DFT results

## FeNi2Te4 in No. 12, under 2.5 GPa pressure
r²SCAN results
V/N: 19.4 Å^3/atom

## HgO in R3m, on the lattice of CdO
v2-sregTM results
N(E) within ~0.2 eV of EF: 0.096 states/eV per atom

## Mn2As in P4/nmm
DFT-LDA results
N(E) within ~0.2 eV of EF: 0.965 states/eV per atom
spin polarisation near the Fermi level: -34.42 %
largest local magnetic moment (spin contribution): 3.158 Bohr magnetons
experimental value: ordered moment = 3.7 μB (for Mn, site I, neutron diffraction)

## VCo2Zn in P4/mmm
r²SCAN results
V/N: 11.5 Å^3/atom

## magnesium selenate (MgSeO4) in No. 31
MN12-L results
computed Eg: 4.52 eV

## C40 vanadium disilicide in No. 180
AM05 results
N(E) within ~0.4 eV of EF: 0.470 states/eV per atom

## o-hafnium oxide in No. 29, biaxially strained by +1% in the (100) plane
DD-RSH-CAM results
computed Eg: 7.07 eV
experimental value: unstrained HfO2 (phase not stated): band gap = 5.8 eV (approximate)

## PbSi8C in No. 160
GGA-PBEsol results
lowest zone-center optical phonon frequency (negative if imaginary): 33.49 cm^-1

## Ca2Cu4Te3Se in No. 8
GGA-PBEsol results
remark: without LO-TO splitting
highest Γ-point phonon frequency: 205 cm^-1

## HgZn5Se6 in No. 21
GGA-PBEsol results
remark: doubtful
static εr: 12.2

## Ti2V2Au in No. 139
DFT-LDA results
ΔEf: -0.23 eV per atom

## HgAlGaSe2 in No. 12
DFT-LDA results
Γ-point frequency of the computational cell's topmost phonon branch: 405.4 cm^-1

## InGa4AsP4 in No. 160
r²SCAN results
crystallographic density Dx: 4.510 g/cm^3
mean nearest-neighbour (NN) spacing: 2.386 Å
cell length a: 3.947 Å
lattice constant c: 48.50 Å
mean P-site bond distance (CN = 4): 2.418 Å

## Pb2HgSSe2 in Imm2
DFT-LDA results
N(E) within ~0.2 eV of EF: 0.179 states/eV per atom
arithmetic mean of the Voigt and Reuss shear moduli: 16.12 GPa
modulus of elasticity (Hill average): 44.68 GPa
Poisson's ratio from the Hill-averaged bulk and shear moduli: 0.386
longitudinal wave velocity of the polycrystalline aggregate: 3.095 km/s
aggregate shear-wave velocity VS: 1.333 km/s

## Bi2Pd in No. 225
revTPSS results
V/N: 25.6 Å^3/atom
experimental value: Bi2Pd (I4/mmm): volume = 24.46 Å³/atom (diffraction)

## rhombohedral aluminum carbide, -2.4% [11-20] uniaxial strain
GGA-PBEsol results
V/N: 11.3 Å^3/atom
experimental value: unstrained Al4C3 (R-3m): volume = 11.42 Å³/atom (diffraction)